DFT results

Crystal & Space group & Case & Method & Remark & Result & experiment \\
\hline
Ti5Pd3 & P4/mmm & (110) surface, 6.1 Å film & hybrid DFT (HSE06) & doubtful: it includes the strain energy of another functional's geometry & surface energy 2.02 J/m2 & - \\
tetragonal In3BiTe4 & I4/mmm & - & r²SCAN+SOC & - & density of states within about 0.4 eV of the Fermi level 0.444 states/eV per atom & - \\
hexagonal LaRu(11-20) slab & P6_3/mmc & film thickness 9.7 Å & rev-vdW-DF2 & doubtful & density of states within about 0.2 eV of the Fermi level 0.718 states/eV per atom & - \\
orthorhombic BaPtZn4 & Pmma & neutral Ba monovacancy (V(Ba)), pure-element reservoirs, 24-atom supercell & optPBE-vdW & doubtful: it includes the strain energy of another functional's geometry & formation energy 2.60 eV & - \\
rhombohedral Y5Sc3As8 & R-3m & - & hybrid DFT (HSE06) & - & formation energy -1.72 eV/atom & - \\
Sc2InN3 & P4/mmm & neutral In vacancy, 48-atom cell & DFT (LDA) & doubtful & net spin moment of the cell 0.120 μB; largest spin moment on one atom 0.036 μB & - \\
trigonal W2MoS5Te & P3m1 & As dopant on a S site (As(S)) (site 2 of 5), site fraction 1/20 & DFT (LDA) & doubtful: it includes the strain energy of another functional's geometry & substitution energy 1.92 eV & - \\
Ti3Nb2Cr2 & C2/m & - & DFT-PBEsol & - & volume 15.1 Å³/atom & - \\
tetragonal BaPdCuSb2(100) slab & P4/nmm & film thickness 4.7 Å & DFT-PBEsol & - & theoretical band gap 0.00 eV & - \\
orthorhombic VCr3Fe5 & Imm2 & - & DFT (r2SCAN) & doubtful & density of states within about 0.4 eV of the Fermi level 0.793 states/eV per atom; spin polarisation near the Fermi level 15.31 %; largest spin moment on one atom 2.726 μB; energy of mixing from VCr8 and VFe8 in the I4/mmm structure 140.4 meV/atom & - \\
orthorhombic BaSe3 & P2_12_12 & P dopant on a Se site (P(Se)) (site 2 of 3), site fraction 1/24 & DFT-PBEsol & - & theoretical widest gap near the Fermi level 0.213 eV; theoretical gap between filled and empty levels 0.000 eV & undoped BaSe3 (P-421m): band gap = 1.6 eV (powder, optical absorption edge) \\
cubic MoCr2 & Fd-3m & Co dopant on a Cr site (Co(Cr)), site fraction 1/16 & DFT-PBEsol & - & substitution energy -0.27 eV & - \\
GdNbO4 & P2/c & (001) surface, 10.6 Å film & hybrid DFT (HSE06) & - & largest spin moment on one atom 6.948 μB & - \\
tetragonal Mg2Pd4Pt2B & I4/mmm & - & LAK & doubtful: it includes the strain energy of another functional's geometry & energy of mixing from Mg2Pt6B and Mg2Pd6B in the Fm-3m structure -26.57 meV/atom & - \\
hexagonal CdO(10-10) slab & P6_3/m & film thickness 12.3 Å & DFT-PBEsol & - & electron affinity 5.07 eV & - \\
tetragonal Ti4CuZn(110) slab & P4/mmm & film thickness 10.3 Å & hybrid DFT (HSE06) & - & density of states within about 0.2 eV of the Fermi level 0.691 states/eV per atom & - \\
orthorhombic TaVO5 & Pnma & Sn dopant on a vanadium site (Sn(V)), site fraction 1/4 & DFT-PBEsol & - & theoretical gap between filled and empty levels 0.000 eV & - \\
tetragonal YbRh2Si2 & I4/mmm & Pd dopant on a Rh site (Pd(Rh)), site fraction 1/10 & MACE-MPA-0 (machine-learned potential) & - & substitution energy 0.68 eV & - \\
hexagonal LaZnIn & P6_3mc & - & HSEsol & - & density of states within about 0.4 eV of the Fermi level 0.179 states/eV per atom & - \\
orthorhombic CsAuS & Cmcm & - & hybrid DFT (HSE06) & - & theoretical widest gap near the Fermi level 2.764 eV; theoretical gap between filled and empty levels 2.764 eV & - \\
tetragonal SrBe2P2 & I4/mmm & neutral P monovacancy (V(P)), 25-site supercell & hybrid DFT (HSE06) & - & theoretical widest gap near the Fermi level 1.100 eV; theoretical gap between filled and empty levels 0.000 eV & - \\
orthorhombic Sr2Bi3 & Pnna & neutral Bi monovacancy (V(Bi)) (10-fold site), 40-atom host supercell, Bi-rich regime & MACE-MPA-0 (machine-learned potential) & - & formation energy 0.97 eV & - \\
La5YSb6 & C2/m & (010) surface, 20.4 Å film & DFT-PBEsol & - & surface energy 1.04 J/m2 & - \\
tetragonal NaAg2Cl3 & I4/mmm & - & r²SCAN+rVV10 & - & volume 21.0 Å³/atom & - \\
Ca3YNi8 & Cm & neutral Ca-on-Ni antisite (site 2 of 4), 36-atom cell & SOGGA & - & density of states within about 0.4 eV of the Fermi level 0.798 states/eV per atom & - \\
tetragonal La5Zn2Te & I4/mcm & neutral antisite Zn on the Te sublattice (Zn(Te)), pure-element reservoirs, 32-atom supercell & DFT-PBEsol & - & formation energy 2.68 eV & - \\
infinite-layer CaCuO2 & - & Bi dopant on a Ca site (Bi(Ca)), site fraction 1/8 & DFT (LDA) & - & density of states within about 0.4 eV of the Fermi level 0.164 states/eV per atom & - \\
rhombohedral LiTl2TiCl6(10-10) slab & R-3 & film thickness 8.0 Å & DFT-PBEsol & - & surface energy 0.25 J/m2 & - \\
hexagonal ordered Mg0.25Cd0.75B2 & P6/mmm & - & LAK & doubtful: it includes the strain energy of another functional's geometry & energy of mixing from MgB2 and CdB2 in the P6/mmm structure 23.19 meV/atom & - \\
pyrochlore La2Ir2O7 & - & P dopant on an O site (P(O)) (next to 4 La), site fraction 1/28 & hybrid DFT (HSE06) & - & density of states within about 0.4 eV of the Fermi level 0.244 states/eV per atom & - \\
UCu5 & F-43m & neutral Cu-on-U antisite, 24-atom cell & SOGGA & - & density of states within about 0.4 eV of the Fermi level 1.467 states/eV per atom; largest spin moment on one atom 0.000 μB & - \\
rhombohedral HfSe2 & R-3m & 2D sheet, N = 2 layers & HSE06+D3 & - & theoretical band gap 1.19 eV & bulk HfSe2 (phase not stated): band gap = 1.13 eV (indirect, bulk) \\